Simulation summary

hafnium platinum selenide HfPtSe4 [C2/m, monoclinic] | vdW-DF-cx | volume 23 Å³ per atom
cubic NiP2 [Pa-3] | rSCAN | volume 13 Å³ per atom [lab value: NiP2 (C2/c): volume 14.50 Å³/atom (diffraction)]
nickel vanadium oxide NiVO4 [C2/m, monoclinic], uniaxial strain ε = +3% along [010] | MACE-MPA-0 (machine-learned potential) | volume 12 Å³ per atom
lanthanum titanium trioxide [P3m1, trigonal] | DFT (r2SCAN) | volume 13 Å³ per atom [lab value: LaTiO3 (Pm-3m): volume 12.05 Å³/atom (diffraction)]
Ga3B5N6Sb2 [Pm, monoclinic], at p = 5 GPa | PET-MAD-S 1.6 (machine-learned potential) (remark: doubtful: it relaxed to a cell whose proportions differ from the given one's by over 8%) | volume 12 Å³ per atom
BaBiO3 [Pm-3m] | DFT (r2SCAN) | volume 17 Å³ per atom [lab value: BaBiO3 (C2/m): volume 16.51 Å³/atom (diffraction)]
intermetallic Rh8AgAu [P2/m, monoclinic] | DFT (PBEsol) | volume 14 Å³ per atom
Mo5Ge3 [I4/mcm], +0.75% uniaxial strain along [001] | DFT (PBEsol) | volume 15 Å³ per atom
silver aluminum titanium oxide AgAlTiO4 [I-4, tetragonal] | DFT (r2SCAN) | volume 15 Å³ per atom
stannite-type CZTS, uniaxial strain ε = +1.5% along [110] | DFT (r2SCAN) | volume 20 Å³ per atom [lab value: unstrained Cu2ZnSnS4 (I-4): volume 20.02 Å³/atom (293 K, diffraction)]
NbW4Mo5 [P4/mmm] | DFT (PBEsol) | volume 16 Å³ per atom
MoTi4GeSi2 [Imm2, orthorhombic], (001)-plane biaxial strain: +1.2% | DFT (r2SCAN) | volume 15 Å³ per atom
intermetallic Co2Pt7 [Fmmm, orthorhombic] | PET-OMat-S (machine-learned potential) | volume 15 Å³ per atom
α-Pt3Nb, (100)-plane biaxial strain: +0.5% | PET-MAD-S 1.6 (machine-learned potential) | volume 16 Å³ per atom [lab value: unstrained Pt3Nb (P21/m): volume 15.35 Å³/atom (diffraction)]
SnB2VO6 [R-3, rhombohedral], uniaxial strain ε = -1.6% along [0001] | hybrid DFT (HSE06) | volume 11 Å³ per atom
SiGe4 [R-3m] | hybrid DFT (HSE06) | volume 22 Å³ per atom